Calculated properties

DFT-PBE gives Sr2RuSnO6 [P4/mmm] a net spin moment of 0.15 μB per atom.
PBE+U gives Ca$_2$LaFeO$_6$ [R$\bar{3}$] ((0001)-plane biaxial strain: -2.4%) a net spin moment of 0.30 μB per atom.
DFT-PBE predicts that YFe$_2$ [P6$_3$/mmc] ((0001)-plane biaxial strain: +2.25%) has a net spin moment of 1.05 μB per atom. As measured, unstrained YFe2 (phase not stated) has a saturation moment per atom of 1 μB (crystalline compound, not amorphous).
DFT-PBE gives La4Ni3B6 [R-3m] a net spin moment of 0.00 μB per atom.
DFT (LDA) gives Ni$_2$SiAl [P4/mmm] (cell parameters taken from Ni$_2$GaAl) a net spin moment of 0.00 μB per atom.
DFT-PBE predicts that Heusler MnCo$_2$Si (cell parameters taken from MnCo$_2$Ge) has a net spin moment of 1.25 μB per atom. Measurements on unstrained MnCo2Si (Fm-3m) find a saturation moment per atom of 1.195 μB (single crystal, 5 K, SQUID magnetometry).
LDA+U gives CuGaO2 [P3m1] (+1% biaxial strain in the (0001) plane) a net spin moment of 0.04 μB per atom.
LAK gives Ba$_2$FeTaO$_6$ [P4/mmm] ((001)-plane biaxial strain: -3%) (remark: not the ground state) a net spin moment of 0.47 μB per atom.
DFT-r2SCAN predicts that W$_6$CoPt [P4/mmm] has a net spin moment of 0.15 μB per atom.
revPBE gives trilayer nickelate La$_4$Ni$_3$O$_8$ ((001)-plane biaxial strain: +1%) a net spin moment of 0.13 μB per atom.
PBE+U gives AgFeHf2F11 [C2/m] a net spin moment of 0.27 μB per atom.
DFT-r2SCAN predicts that VAlO$_3$ [R$\bar{3}$] has a net spin moment of 0.00 μB per atom.
RPBE predicts that a sheet of VS2 (-3% uniaxial strain in its plane, at right angles to a shortest lattice vector) has a net spin moment of 0.31 μB per atom.
DFT-PBEsol gives ordered W$_{0.5}$Mo$_{0.5}$Co$_3$ [P$\bar{6}$m2] (+2% uniaxial strain parallel to [11$\bar{2}$0]) a net spin moment of 0.14 μB per atom.
DFT-PBEsol predicts that FeCoGa$_2$ [P4/mmm] has a net spin moment of 0.09 μB per atom.
DFT-PBE gives VCrSe$_2$ [C2/m] (+1.2% uniaxial strain parallel to [010]) a net spin moment of 0.00 μB per atom.
DFT-r2SCAN predicts that C1b MnPtSn has a net spin moment of 1.31 μB per atom. Experiment gives it a saturation moment per atom of 1.17 μB (ground state).
DFT-PBE predicts that MnFe$_2$ [P$\bar{3}$m1] ((0001)-plane biaxial strain: -1.5%) has a net spin moment of 1.68 μB per atom.
DFT-PBEsol gives AgCrSSe [R3m] (+1.5% uniaxial strain parallel to [0001]) a net spin moment of 0.75 μB per atom.
DFT-PBE predicts that La$_2$FeAlO$_6$ [P4/mmm] (remark: doubtful) has a net spin moment of 0.13 μB per atom.
DFT-PBE gives MnFePt [Fmm2] (-1.5% uniaxial strain along [001]) a net spin moment of 0.00 μB per atom.
DFT-PBEsol predicts that Ti$_2$MnOs [Fm$\bar{3}$m] has a net spin moment of 0.12 μB per atom.
DFT-r2SCAN gives CsSr$_2$V$_3$O$_{10}$ [P4/mmm] a net spin moment of 0.00 μB per atom.
DFT-PBE predicts that MoMn4SiC [Cmc21] has a net spin moment of 0.34 μB per atom.